Simulation summary

formula, symmetry, method, remark, heat of formation [eV atom⁻¹], observed
KAuC2N2, R-3, GGA-PBE, -, -0.16, -
cubic gallium phosphide, -, WC, doubtful: it includes the strain energy of another functional's geometry, -0.41, "formation enthalpy -24.4 kcal/mol (sphalerite, 298 K, dissociation pressure)"
PtCu3, P4/mmm, GGA-PBEsol, -, -0.07, "PtCu3 (Pm-3m): formation enthalpy -43.19 kJ/mol (powder, direct synthesis calorimetry)"
ScGaO3, Cm, r2SCAN+D3(BJ), doubtful: it includes the strain energy of another functional's geometry, -2.91, -